Ta$_2$O$_5$ in Cmmm, (010) surface plane, 19.7-Å-thick slab by HSE06@PBE => calculated direct band gap 3.793 eV; vs measured: bulk Ta2O5 (Amm2): band gap 4.0 eV (powder, diffuse reflectance)
AlBiO$_3$ in R$\bar{3}$, (11$\bar{2}$0) surface plane, 7.6-Å-thick slab by HSE03 => calculated direct band gap 3.648 eV
Hf3S5Se in R3, sheet, 3 layers by PBE+D3(BJ) => calculated direct band gap 1.487 eV; vs measured: bulk Hf3S5Se (alloy, P-3m1): band gap 1.73 eV (300 K, optical absorption edge)
Bi2Sb4Se6Te3 in C2/m, sheet, 1 layer by PBE+D3 => calculated direct band gap 1.103 eV
GeSb2Te4 in R3m by DFT (LDA) => calculated direct band gap 0.184 eV
hexagonal Na$_3$Sb in P6$_3$/mmc, (10$\bar{1}$1) surface plane, 8.3-Å-thick slab by revPBE => calculated direct band gap 0.400 eV; vs measured: Na3Sb (hexagonal, P63/mmc): band gap 1.1 eV (n-type photocathode)
shcherbinaite (V$_2$O$_5$) by DFT-HSE06 => calculated direct band gap 3.611 eV; vs measured: smallest direct gap 2.3 eV (powder, diffuse reflectance)
AlIn$_3$Se$_4$ in P1, ultrathin sheet, 4-layer by PBE0@PBE => calculated direct band gap 2.919 eV
orthorhombic CsPbBr$_3$ in Pnma by DFT-HSE06 => calculated direct band gap 3.819 eV
YAlO$_3$, (11$\bar{2}$0) thin film, thickness of about 11 Å, with substitution of the outermost O by S by HSE06@PBE => calculated direct band gap 4.606 eV
Zn$_5$S$_3$Se$_2$ in C2 by HSEsol => calculated direct band gap 2.868 eV
rock-salt PbS in Fm-3m, (001) surface, 11.7 Å film by DFT (LDA) => calculated direct band gap 1.043 eV; vs measured: bulk PbS (rocksalt, Fm-3m): smallest direct gap 0.41 eV (300 K)
Cd$_3$SeTe$_2$ in I$\bar{4}$m2 by AM05 => calculated direct band gap 0.593 eV
InGa$_4$As$_4$Sb in R3m, (11$\bar{2}$0) surface plane, 8.3-Å-thick slab by HSEsol => calculated direct band gap 1.661 eV
wurtzite CuCl in P63mc, (11-20) surface, 5.6 Å film by DFT-HSE06 => calculated direct band gap 3.767 eV; vs measured: bulk CuCl (F-43m): band gap 3.4 eV
RbGaF$_4$, (100) thin film, ~7 Å thick, indexed on the ordered crystal's axes, outermost F replaced by H by HSE06@PBE => calculated direct band gap 8.043 eV
CdHgSSe in P3m1, (11$\bar{2}$0) surface plane, 6.5-Å-thick slab by HSEsol => calculated direct band gap 2.239 eV
SbScSe$_2$Te in R3m by DFT-HSE06 => calculated direct band gap 0.754 eV
InGaAlAs$_3$ in P3m1, (11$\bar{2}$0) surface plane, 4.1-Å-thick slab by HSEsol => calculated direct band gap 2.498 eV
RbScO$_2$ in P6$_3$/mmc, (11$\bar{2}$0) surface plane, 8.2-Å-thick slab by DFT-PBE => calculated direct band gap 1.861 eV
Ga$_3$PAs$_2$ in P3m1, (11$\bar{2}$0) surface plane, 5.9-Å-thick slab by PBE0@PBE => calculated direct band gap 1.929 eV
MgCd$_2$ZnTe$_4$ in Cm by MS2 => calculated direct band gap 1.337 eV
Na$_4$OBr$_2$ in I4/mmm by HSE06@PBE => calculated direct band gap 3.808 eV
Pb2SSe in P4mm, (110) surface, 9.2 Å film by DFT-HSE06 => calculated direct band gap 1.344 eV; vs measured: bulk PbS0.5Se0.5 (alloy, Fm-3m): band gap 0.33 eV (300 K)